First-principles data

Crystal	Space group	Case	measured	Functional	Result
Ba2AsI	R-3m	-	-	r2SCAN+rVV10	volume 41.2 Å^3/atom
tetragonal Ir1 Si3 Tb1	I4mm, no. 107	(101) surface	-	r²SCAN	specific surface energy 1.39 J/m²
rhombohedral strontium nitride bromide	R-3m, no. 166	-	-	r²SCAN	net spin moment 0.00 μB per atom
ThAl2	P6/mmm	-	formation enthalpy -140 kJ/mol (298 K, direct synthesis calorimetry)	r²SCAN	enthalpy of formation -0.50 eV per atom
InAlO3	P63/mmc	-	-	HSE06	calculated electronic band gap 4.11 eV
perovskite lanthanum scandate	-	-	-	r²SCAN	enthalpy of formation -3.83 eV per atom
Na2FeO4	Cmcm	neutral O vacancy, O-rich	-	r2SCAN+U	ΔE_f 0.95 eV
monazite-type bismuth phosphate	-	-	optical gap 3.8 eV (from a Tauc plot for an indirect gap, at an unstated temperature, by diffuse reflectance, on a powder)	G₀W₀@r2SCAN	calculated G₀W₀ gap 6.06 eV
tetragonal Ir2 Si2 Y1	I4/mmm, no. 139	-	-	r²SCAN	enthalpy of formation -1.18 eV per atom
La3Ge	Pm-3m	(100) surface	-	PBE	specific surface energy 0.74 J/m²
InAs: the InAs(110) surface with 1 O and 2 S added, structure c88027	-	-	-	PBEsol	energy relative to the initial configuration 0.00 eV
rhombohedral F6 H3 Rh1	R-3, no. 148	(10-11) surface	-	r2SCAN+rVV10	specific surface energy 0.41 J/m²
orthorhombic Al4 Y1	Cmmm, no. 65	-	-	r²SCAN	net spin moment 0.00 μB per atom
PdTaVS6	Cm	-	-	r2SCAN+rVV10	mass per unit volume 5.27 g/cm3; decomposition energy (negative if stable) 50 meV/atom; atomization energy per atom 4.87 eV per atom; DOS at the Fermi level 0.13 per eV per atom
RhF3	R-3c	(01-12) surface	-	r2SCAN+rVV10	E_vac − E_VBM 7.85 eV
RuIr	Pmma	-	-	r²SCAN	volume 13.8 Å^3/atom